First-principles data

We ran PET-OMat-S (machine-learned potential) on NiPtSi2 (Pmc2_1, #26) (-1% (010) biaxial strain) and found that its cell volume per atom is 13.6 A^3/atom.

Measurements on LaO3Ti (Pm-3m) at ambient pressure find a volume of 12.05 Å³/atom (diffraction). When cubic perovskite LaO3Ti (under an applied pressure of 3 GPa) is calculated with WC, the cell volume per atom is 11.8 A^3/atom.

When Au2Ge2LiNa (Imm2, #44) (+0.8% (100) biaxial strain) is calculated with DFT-r2SCAN, the cell volume per atom is 19.1 A^3/atom.

We ran PET-OMAD-S (machine-learned potential) on AlO6Sc3 (Cm, #8) (+1.6% axial strain in the [010] direction) and found that its cell volume per atom is 11.2 A^3/atom.

We ran vdW-DF-C09 on ClGaInSb (P3m1, #156) (under an applied pressure of 1 GPa) and found that its cell volume per atom is 24.9 A^3/atom.

We ran PET-OMAD-S (machine-learned potential) on AlW3 (Immm, #71) (+3.6% axial strain in the [001] direction) and found that its cell volume per atom is 15.6 A^3/atom.

When rock-salt HfC (Fm-3m) is calculated with SevenNet-l3i5 (machine-learned potential), the cell volume per atom is 12.6 A^3/atom.

When Ge3SiSn2 (Imm2, #44) is calculated with DFT-PBEsol, the cell volume per atom is 26.0 A^3/atom.

We ran DFT (LDA) on AsGa2N (R3m, #160) and found that its cell volume per atom is 16.6 A^3/atom.

When FeO4Ta (Cmm2, #35) is calculated with DFT-PBEsol (remark: not the ground state), the cell volume per atom is 11.2 A^3/atom.

In the lab, CsAlO2 (Fd-3m) shows a volume of 16.60 Å³/atom (diffraction). We ran MACE-MPA-0 (machine-learned potential) on CsAlO2 (Fd-3m) and found that its cell volume per atom is 17.3 A^3/atom.

We ran DFT-r2SCAN on Ge2MoNbSi2 (F222, #22) (-1.5% axial strain in the [100] direction) and found that its cell volume per atom is 14.8 A^3/atom.

As measured, unstrained MgO3Si (Pbca) has a volume of 10.39 Å³/atom (diffraction). When high-temperature clinoenstatite (MgO3Si) (C2/c, #15) (-1% axial strain in the [010] direction) is calculated with DFT-PBEsol, the cell volume per atom is 10.8 A^3/atom.

We ran RPBE on Cu6NiPt (Fm-3m, #225) and found that its cell volume per atom is 12.8 A^3/atom.

In experiments on As2Mg3 (Pn-3m), the volume is 22.70 Å³/atom (diffraction). We ran DFT-PBEsol on trigonal As2Mg3 and found that its cell volume per atom is 21.0 A^3/atom.

We ran DFT-PBEsol on BaBiFe2P (I4mm, #107) and found that its cell volume per atom is 20.7 A^3/atom.

When Ga3N8Sc2Y3 (Cm, #8) is calculated with DFT-r2SCAN, the cell volume per atom is 12.8 A^3/atom.

In the lab, Ni2Si (P63/mmc) shows a volume of 10.22 Å³/atom (diffraction). We ran PET-OMat-S (machine-learned potential) on Ni2Si (P-62m, #189) and found that its cell volume per atom is 11.0 A^3/atom.

When Sn3GeO8 (Pmmm) is calculated with revPBE+D3, the cell volume per atom is 12.1 A^3/atom.

When TiWTaC3 (C2/m) is calculated with DFT-PBEsol, the cell volume per atom is 10.3 A^3/atom.

When Cu2InAlS4 (I-4) (+1% biaxial strain in the (001) plane) is calculated with PET-OMat-S (machine-learned potential), the cell volume per atom is 20.3 A^3/atom.

When NaCl (Fm-3m) is measured, the volume is 22.43 Å³/atom (298 K, diffraction). When rock-salt NaCl (Fm-3m) is calculated with DFT-PBE, the cell volume per atom is 23.1 A^3/atom.

When Na3SbSe4 (I-43m) is measured, the volume is 26.38 Å³/atom (diffraction). When cubic Na3SbSe4 (I-43m) is calculated with MACE-MPA-0 (machine-learned potential), the cell volume per atom is 27.3 A^3/atom.

When CSi7 (Cm) (+1.5% biaxial strain in the (001) plane) is calculated with GFN1-xTB (tight binding), the cell volume per atom is 19.2 A^3/atom.

We ran EAM (force field) on Cu7Ni (C2/m, #12) and found that its cell volume per atom is 11.8 A^3/atom.

When CdPbTi2 (Pmmm, #47) (-0.75% (001) biaxial strain) is calculated with DFT-PBEsol, the cell volume per atom is 18.8 A^3/atom.

We ran MACE-MPA-0 (machine-learned potential) on C2NbSi (P3m1, #156) and found that its cell volume per atom is 12.6 A^3/atom.

When HfGeSi (C2/c) is calculated with PET-OMat-S (machine-learned potential), the cell volume per atom is 17.1 A^3/atom.

In the lab, MgS (Fm-3m) shows a volume of 17.61 Å³/atom (diffraction). We ran DFT (LDA) on wurtzite MgS (P6_3mc, #186) and found that its cell volume per atom is 22.4 A^3/atom.

When RuCo2Ni2Si10 (R3m) (+1.2% biaxial strain in the (0001) plane) is calculated with DFT-PBEsol, the cell volume per atom is 13.3 A^3/atom.

We ran EAM (force field) on Co3Fe2Pd3 (P-4m2, #115) and found that its cell volume per atom is 12.8 A^3/atom.

When AlGa2P3 (P3m1, #156) (+0.5% (11-20) biaxial strain) is calculated with GFN1-xTB (tight binding), the cell volume per atom is 22.3 A^3/atom.